First-principles data

We ran DFT-HSE06 on RbCuZnS2 (space group Cmme) and found that its computed band-gap energy is 3.32 eV.

When Cd2HgSSe2 (space group I-4m2) is calculated with DFT-HSE06, the computed band-gap energy is 1.00 eV.

When a freestanding sheet of AuSb2S2 (space group P2_1/m) (2 monolayers) is calculated with r²SCAN+SOC, the computed band-gap energy is 0.00 eV.

When the Rh2Cu5 (001) surface (space group C2/c) (10.0 Å slab) is calculated with HSEsol, the computed band-gap energy is 0.00 eV.

When the (11-20) surface of Mg2SeTe (space group R-3m) (10.0 Å film) is calculated with sX-LDA, the computed band-gap energy is 0.65 eV.

We ran DFT-HSE06 on MgPb3S3Se (space group Cm) and found that its computed band-gap energy is 1.21 eV.

When VOBr2 (space group Immm) is calculated with r²SCAN+D3(BJ) (remark: doubtful: the gap is so narrow that the bands may be crossed or inverted), the computed band-gap energy is 0.11 eV.

When InGa4N5 (space group P1) is calculated with DFT-PBEsol (remark: doubtful: it relaxed to a cell whose proportions differ from the given one's by over 8%), the computed band-gap energy is 1.01 eV. When InGa4N5 (alloy, P63mc) is measured, the band gap is 2.66 eV (film, 45 nm, band-edge photoluminescence peak).

We ran DFT-HSE06 on the SrZnSb2 (100) surface (space group I4/mmm) (4.4 Å slab) and found that its computed band-gap energy is 0.84 eV.

We ran DFT-PBEsol on the Ni2HfGe2 (100) surface (space group P4/nmm) (5.6 Å slab) and found that its computed band-gap energy is 0.00 eV.

We ran DFT-r2SCAN on the Au3SnSb2 (100) surface (space group I4/mmm) (4.0 Å slab) and found that its computed band-gap energy is 0.00 eV.

When a (010)-oriented slab of Fe2C (t ≈ 10 Å, outermost Fe atoms replaced with Cr) is calculated with DFT-PBEsol, the computed band-gap energy is 0.00 eV.

When the (110) surface of YSc4 (space group I4/mmm) (9.3 Å film) is calculated with HISS, the computed band-gap energy is 0.00 eV.

We ran DFT-HSE06 on the (100) surface of GeSiC2 (space group Ama2) (10.6 Å film) (remark: doubtful: the cells may differ in a second way, such as a distortion that only some of them made, so their differences needn't come from the stated change) and found that its computed band-gap energy is 0.00 eV.

When the (100) surface of Sc6RuCo (space group I4/mmm) (11.1 Å film) is calculated with DFT-r2SCAN, the computed band-gap energy is 0.00 eV.

We ran r²SCAN+rVV10 on the ScNiCu (100) surface (space group Cmcm) (7.9 Å slab) and found that its computed band-gap energy is 0.00 eV.

When Ca4AlGa3O10 (space group C2) is calculated with DFT-HSE06, the computed band-gap energy is 4.36 eV.

When the Ti2PdNi2 (100) surface (space group P4/mbm) (13.5 Å slab) is calculated with r²SCAN+rVV10, the computed band-gap energy is 0.00 eV.

When the (100) surface of MgZn5O6 (space group C2/m) (6.4 Å film) is calculated with DFT-r2SCAN, the computed band-gap energy is 1.48 eV.

When PdTl6 (space group P4/mmm) is calculated with DFT (LDA), the computed band-gap energy is 0.00 eV.

We ran DFT-r2SCAN on TaGe2 (space group Fmmm) and found that its computed band-gap energy is 0.00 eV. When TaGe2 (phase not stated) is measured, the band gap is 0 eV (metallic, no gap).

We ran DFT-HSE06 on VH4O2Cl2 (space group C2/m) (remark: not the ground state) and found that its computed band-gap energy is 3.75 eV.

When the LuScO2 (11-20) surface (space group R-3m) (5.2 Å slab) is calculated with DFT-HSE06 (remark: doubtful: so small a gap may close between the k-points), the computed band-gap energy is 0.06 eV.

When Pt5Ni (space group Pm) is calculated with DFT-PBEsol, the computed band-gap energy is 0.00 eV.